Within PET-MAD-S 1.6 (machine-learned potential), Zr2CN (#123) (+1.5% biaxial strain in the (100) plane) is found to have a volume per atom of 12.9 Å³ per atom.

Y3InN4 (#166) was studied in PBE, where its volume per atom equals 14.3 Å³ per atom.

Within PBE, Sr2HfRuO6 (#87) (-1% biaxial strain in the (100) plane) is found to have a volume per atom of 13.0 Å³ per atom.

ordered W0.25Mo0.75S0.5Se1.5 (#8) was studied in GFN1-xTB (tight binding) (remark: doubtful: it relaxed to a cell whose proportions differ from the given one's by over 8%), where its volume per atom equals 19.2 Å³ per atom.

Within PBE+D3(BJ), gadolinium oxide bromide (#129) (-2% biaxial strain in the (001) plane) is found to have a volume per atom of 20.0 Å³ per atom.

Within MACE-MPA-0 (machine-learned potential), W5Mo2N7 (#187) (at 6 GPa) is found to have a volume per atom of 9.8 Å³ per atom.

cubic perovskite lanthanum aluminium oxide (-1.5% uniaxial strain along [110]) was studied in CHGNet 0.3.0+D3(BJ) (machine-learned potential), where its volume per atom equals 10.7 Å³ per atom. In the lab, unstrained LaAlO3 (Pm-3m) shows a volume of 11.08 Å³/atom (diffraction).

ordered Ge0.3Si0.7 (#160) (-1.5% biaxial strain in the (0001) plane) was studied in PBE, where its volume per atom equals 20.8 Å³ per atom.

W2NbSi6 (#69) was studied in SevenNet-0 (machine-learned potential), where its volume per atom equals 14.2 Å³ per atom.

KScSn2O6 (Amm2) was studied in r2SCAN, where its volume per atom equals 13.3 Å³ per atom.

Within PET-OMat-S (machine-learned potential), GaInAlN3 (#156) is found to have a volume per atom of 10.4 Å³ per atom.

Ni3Cu3Sn2 (#166) was studied in PBEsol, where its volume per atom equals 13.1 Å³ per atom.

Within PBEsol, Zr2NbN3 (#164) is found to have a volume per atom of 11.3 Å³ per atom.

Within PET-OMat-S (machine-learned potential), cobalt monoselenide (#194) (at 8 GPa) is found to have a volume per atom of 13.8 Å³ per atom. Experiment gives CoSe (P63/mmc) at ambient pressure a volume of 15.12 Å³/atom (diffraction).

Mn2Fe3Ni7 (Fmmm) was studied in r2SCAN (remark: doubtful: it relaxed to a cell whose proportions differ from the given one's by over 8%), where its volume per atom equals 11.5 Å³ per atom.

Ti3VO8 (Cm) was studied in r2SCAN, where its volume per atom equals 11.8 Å³ per atom.

Sr2HfTiO6 (P4/mmm) (at 6 GPa) was studied in revPBE, where its volume per atom equals 13.0 Å³ per atom.

Within PBEsol, VZn3 (#221) is found to have a volume per atom of 13.3 Å³ per atom. As measured, it has a volume of 14.24 Å³/atom (diffraction).

Within CHGNet 0.3.0+D3(BJ) (machine-learned potential), Hg2GeSe4 (#82) (+0.5% biaxial strain in the (100) plane) is found to have a volume per atom of 26.5 Å³ per atom. As measured, unstrained Hg2GeSe4 (I-4) has a volume of 25.93 Å³/atom (diffraction).

SnSi4Ge11 (Pm) (+2% biaxial strain in the (010) plane) was studied in PBE, where its volume per atom equals 24.5 Å³ per atom.

Within PBEsol, ordered Sn0.125Si0.375Ge0.5 (#8) (+1.5% biaxial strain in the (100) plane) is found to have a volume per atom of 23.5 Å³ per atom.

Within PBEsol, Co3NiSi8 (#166) is found to have a volume per atom of 12.6 Å³ per atom.

Within optB88-vdW, ordered Zr0.5Hf0.5O2 (#115) (+2% biaxial strain in the (001) plane) is found to have a volume per atom of 11.6 Å³ per atom.

Within rigid-ion Morse (force field), protoenstatite (magnesium metasilicate) is found to have a volume per atom of 11.0 Å³ per atom. When it is measured, the volume is 10.75 Å³/atom (diffraction).